Computed values

Compound  Space group  System  expt.  Theory  Result
ZrTiMo2Si2  Pmn21, #31  -  -  PBEsol  average volume per atom 15.7 A^3/atom
Cu6AlSn  P-6m2  on the lattice of Cu6InSn  -  r2SCAN  avg. NN distance rNN 2.614 Å; Al-site bond length averaged over the 12 nearest neighbours 2.705 Å
Sc3SbSe2Te4  Pm, #6  -  -  BEEF-vdW  calculated lowest direct bandgap 0.746 eV
ZrRuSi  P-62m, #189  +2.4% shear deformation between [1-100] and [0001]  -  WC  density of states within about 0.2 eV of the Fermi energy 0.472 states/eV per atom
LuNi2  Fd-3m, #227  cell parameters taken from ScNi2  -  PBEsol  density of states within about 0.2 eV of the Fermi energy 0.549 states/eV per atom; largest atomic spin magnetic moment 0.000 Bohr magnetons
RbCo2Se2  I4/mmm, #139  -  -  PBEsol+DMFT  largest persistent d-electron local moment in the paramagnet 0.650 Bohr magnetons; maximum equal-time d-shell moment 1.584 Bohr magnetons; QP mass enhancement 1.885
PtSi4  Ccce, #68  -  -  PBEsol  average volume per atom 15.1 A^3/atom
B2 calcia  -  -  -  revTPSS  directionally averaged hole effective mass (harmonic mean) 0.718 mₑ
C14H8Hg2I4S6  P-1, #2  -  -  rVV10  calculated band gap 1.60 eV
LiSc2OsO6  P21/c, #14  (001) biaxial strain, ε = +1.5%  -  GW (G0W0@r2SCAN)  calculated band gap 1.90 eV
B5P2Bi2Sb  R3m, #160  (11-20) biaxial strain, ε = -3.6%  -  AM05  calculated band gap 0.00 eV
L12 YPt3  Pm-3m, #221  -  volume = 16.93 Å³/atom (diffraction)  r2SCAN  average volume per atom 17.2 A^3/atom
SrNa2S2  P-3m1, #164  -  -  PET-OMAD-S (machine-learned potential)  lowest Γ-point phonon frequency excluding acoustic modes (imaginary reported as negative) 122.0 cm⁻¹
OsS2Br12  C2/m, #12  -  -  HISS  calculated band gap 1.83 eV
Ni7Mg  Fm-3m  +1% biaxial strain in the (001) plane  -  EAM (force field)  total energy per atom referenced to zero strain 0.744 meV atom⁻¹; average in-plane normal stress (+ tensile, − compressive) 0.898 GPa
CsCd4N2As  P4/mmm, #123  -  -  PET-MAD-S 1.6 (machine-learned potential)  compression modulus 42 GPa
AgCNTe  Pnnm, #58  -  -  LAK  strong-absorption onset (α = 10 μm⁻¹) 2.994 eV; R(589 nm) 17.55 %; n(589 nm) 2.441; extinction coefficient κ (λ = 589 nm) 0.017; n(193 nm) 1.698; extinction coefficient κ (λ = 193 nm) 0.875
RhLi7  Fm-3m  +2.25% shear strain between [001] and [110]  -  PBEsol  density of states within about 0.2 eV of the Fermi energy 0.399 states/eV per atom; total energy per atom referenced to zero strain 0.563 meV atom⁻¹; shearing stress 0.487 GPa
GeSnC  I41md, #109  -  -  HSE12  average volume per atom 18.1 A^3/atom
YPtSiGe  Amm2  -  -  MACE-MPA-0 (machine-learned potential)  E_form -0.86 eV/atom
low cristobalite (silicon(IV) oxide)  -  -  SiO2 (P42/mnm): optical gap = 8.75 eV (single crystal, 290 K, optical absorption threshold)  GW (G0W0@r2SCAN)  calculated lowest direct bandgap 8.980 eV
PtAg3  I4/mmm, #139  -  -  BLYP  average volume per atom 18.5 A^3/atom
HfTi2Fe3Co3Ga3  Imm2, #44  -  -  PET-OMat-S (machine-learned potential)  E_form -0.44 eV/atom
VRuCoSi3  Pmm2, #25  -  -  r2SCAN  density of states within about 0.2 eV of the Fermi energy 0.495 states/eV per atom